Computed values

| formula | symmetry | system | theory | remark | result | measured |
|---|---|---|---|---|---|---|
| B72 Mg35 Th1 | Cm | - | r²SCAN | - | volume per atom 9.8 Å³ per atom | - |
| Hf1 O5 Y2 | P-1 | - | r²SCAN | - | magnetization M 0.00 μB/atom | - |
| L21 Co2TiGe | - | - | r²SCAN | - | maximum local magnetic moment 1.20 Bohr magnetons; magnetisation μ0M 0.48 T; abs(P(EF)) 100 %; lowest energy among non-FM spin configurations, referenced to FM 140 meV per magnetic atom | saturation moment per atom = 0.485 μB (L2_1 Heusler, 5 K, SQUID magnetometry) |
| Ag4 N2 O2 S1 | Pna2_1 | - | r2SCANh | - | theoretical minimum vertical gap between the valence and conduction bands 1.75 eV; theoretical band gap with SOC 1.75 eV; ρ_calc 6.41 g/cm^3; signed distance to the hull of all other phases (positive above) 403 meV per atom | - |
| Co3 Fe1 Pt2 | P4/mmm | - | r²SCAN | - | incompressibility 220 GPa | - |
| As2 Cd2 S5 Sr6 | R-3m | - | r²SCAN | - | incompressibility 52 GPa | - |
| Ag2 As3 Ca1 Ge1 Si6 Y7 | Cm | Vac_Y^{0} center | r²SCAN | - | change in net spin moment caused by a single vacancy 0.00 Bohr magnetons | - |
| GeH6C2P2O6 | P6_3 | - | r2SCAN+rVV10 | - | ρ_calc 2.28 g/cm^3; signed distance to the hull of all other phases (positive above) -2 meV per atom; E_coh per atom 4.64 eV/atom | - |
| rocksalt thorium monocarbide | Fm-3m | - | PBEsol | - | ρ_calc 10.92 g/cm^3; density of states at the Fermi energy 0.55 per eV per atom | density = 10.6 g/cm³ (cubic, 298 K) |
| Ba1 Pd1 | Cmcm | - | r²SCAN | - | incompressibility 34 GPa | - |
| Al1 Be1 Nd3 S7 | P6_3 | P_S center | r2SCAN, against HSE06's band edges | 4f levels left out | donor ionization energy 2.47 eV; dopant acceptor ionisation energy from the valence-band edge 1.22 eV; trap depth of the deepest defect level, relative to the nearest band edge 1.22 eV | - |
| Fe1 Mo2 O4 | I4_1/amd | - | r2SCAN+U | - | incompressibility 147 GPa | - |
| Ge2 N2 Zr3 | R-3m | (0001) slab | learned potential, on a structure that it relaxed and DFT didn't | - | ΔE_H* (MLFF energy and relaxation, not DFT-relaxed) -0.54 eV | - |
| Li1 O6 Rh3 | I4_1/amd | - | r²SCAN | - | volume per atom 11.7 Å³ per atom | - |
| Hg1 S3 Si1 | Pnma | - | r²SCAN | - | incompressibility 17 GPa | - |
| HfPtSi | Pnma | neutral Hf vacancy, Hf-rich | r²SCAN | - | ΔEf 3.62 eV | - |
| As1 Li1 Mo1 O6 | Pna2_1 | - | r2SCAN+rVV10 | - | ΔHf -1.90 eV/atom | - |
| calcium hafnate | R-3 | - | HSE06 | - | theoretical energy gap 6.69 eV | - |
| Co2 Cu1 Te1 | P-3m1 | - | r²SCAN | - | ρ_calc 7.34 g/cm^3; signed distance to the hull of all other phases (positive above) 81 meV per atom; E_coh per atom 3.90 eV/atom; density of states at the Fermi energy 0.70 per eV per atom | - |
| Ag2 Al1 B1 O4 | I-4 | Vac_Ag center | the study of a defect (r2SCAN, against HSE06's band edges, with one trapped carrier's self-interaction removed) | - | ΔHf of the defect at EF = E_VBM + Eg/2 in its most favorable growth limit 0.47 eV | - |
| Bi4 C6 Cs2 Ta2 Zr7 | P-1 | - | r²SCAN | - | incompressibility 47 GPa | - |
| Ge1 Pt1 Y1 | Pnma | - | r²SCAN | - | ρ_calc 10.19 g/cm^3; signed distance to the hull of all other phases (positive above) -82 meV per atom; E_coh per atom 5.79 eV/atom; density of states at the Fermi energy 0.39 per eV per atom | - |
| Ba3 Ca2 Mo2 O12 Sr1 | P-4m2 | - | HSE06 | - | theoretical energy gap 3.52 eV | - |
| W2NiOsB2 | Pmn21 | - | r²SCAN | - | volume per atom 11.1 Å³ per atom | - |
| F2 O4 Te1 Y4 | I4/mmm | - | G0W0 with spin-orbit coupling | - | theoretical energy gap 2.46 eV | - |
| Cl6 Ru1 Sc4 | Pbam | - | r2SCAN+rVV10 | - | magnetization M 0.00 μB/atom | - |
| Ge1 Si1 Zr1 | Fdd2 | - | r²SCAN | - | incompressibility 127 GPa | - |
| hexagonal cobalt(II) oxide | - | - | HSE06 | - | theoretical minimum vertical gap between the valence and conduction bands 2.25 eV | - |
| B4 C4 Li2 Mg1 | P2/c | (100) slab | band alignment in G0W0 (on r2SCAN's bands) | - | G0W0 ionization potential 2.84 eV; depth of the G0W0 conduction band minimum below the vacuum level at the most stable surface 0.82 eV | - |
| NiIrSb2 | Pnnm | (010) surface, sites: 1 | RPA, on RPBE's structures | - | adsorption energy ΔE_ads of H at the random-phase approximation (RPA) level -0.44 eV | - |
| Cs2Mg5(BF4)12 | P-1 | - | r²SCAN | - | ρ_calc 2.25 g/cm^3; signed distance to the hull of all other phases (positive above) 13 meV per atom; E_coh per atom 5.16 eV/atom | - |
| Co2 Ir7 Mn1 | Pm | (001) slab, slab: large | RPBE | - | energy of nitrogen adsorption with the revised Perdew–Burke–Ernzerhof (RPBE) functional -0.02 eV; energy of oxygen adsorption with the revised Perdew–Burke–Ernzerhof (RPBE) functional 0.89 eV; difference in energy of adsorption (N minus O) at the GGA-RPBE level -0.91 eV | - |